{"formula": "BN", "sg": "F-43m, No. 216", "case": "(110) surface, 9.0 Å film", "xc": "GGA-PBEsol", "EA [eV]": 4.5, "measured": "BN (cubic, F-43m): electron affinity -0.3 eV"}
{"formula": "MnFeCo", "sg": "Fmm2, No. 42", "xc": "GGA-PBEsol", "remark": "doubtful", "net magnetization [Bohr magnetons per atom]": 1.7}
{"formula": "TiW3Al2C2", "sg": "P3m1, No. 156", "case": "(11-20) surface, 7.5 Å film", "xc": "r²SCAN", "surface formation energy [J/m2]": 2.7}
{"formula": "3R-MoS2", "sg": "R3m", "case": "sheet, 4 layers", "xc": "non-SCC DFTB+LJ (tight binding)", "CBM effective mass [m0]": 0.60}
{"formula": "Re18SeN5", "sg": "R3, No. 146", "case": "far pair", "xc": "WC", "DOS within ~0.4 eV of E_F [states/eV per atom]": 0.433}
{"formula": "TiAl", "sg": "C2/m, No. 12", "case": "substitutional vanadium impurity at the Ti site, 1 in 18", "xc": "SevenNet-l3i5 (machine-learned potential)", "substitution energy E_sub [eV]": 0.5}
{"formula": "ordered Ta0.5Nb0.5Ga3", "sg": "C2/m, No. 12", "case": "neutral interstitial H, 24-atom cell", "xc": "r²SCAN", "DOS within ~0.4 eV of E_F [states/eV per atom]": 0.233}
{"formula": "Hf3ZrSi4Se2S2", "sg": "Cm, No. 8", "case": "neutral antisite Se on the S sublattice, 48-atom cell, from the pure elements", "xc": "r²SCAN", "E_form [eV]": 0.5}
{"formula": "LiNbO2", "sg": "P63/mmc", "case": "F substituting for O, 1 in 16", "xc": "GGA-PBEsol", "calculated largest E_g near the Fermi energy [eV]": 0.465, "calculated energy gap between occupied and unoccupied states [eV]": 0.000}
{"formula": "TiS2", "sg": "P-3m1, No. 164", "xc": "LDA", "remark": "doubtful: it includes the strain energy of another functional's geometry", "formation energy per atom [eV atom⁻¹]": -1.5, "measured": "formation enthalpy -407.1 kJ/mol (A (low-temperature solid), 298 K)"}
{"formula": "rutile-type ZrO2", "case": "(001) surface, 8.1 Å film", "xc": "LAK", "calculated direct gap E_g,dir [eV]": 3.619, "measured": "bulk ZrO2 (monoclinic, P21/c): smallest direct gap 5.3 eV (electron energy loss spectroscopy)"}
{"formula": "ordered BiBr0.5Cl2.5", "case": "nanosheet", "xc": "PET-OMAD-S (machine-learned potential)", "remark": "doubtful: the cell and its end members may not have kept one structure", "alloy formation energy referenced to the corresponding BiBr3 and BiCl3 sheets [meV per atom]": 0.304}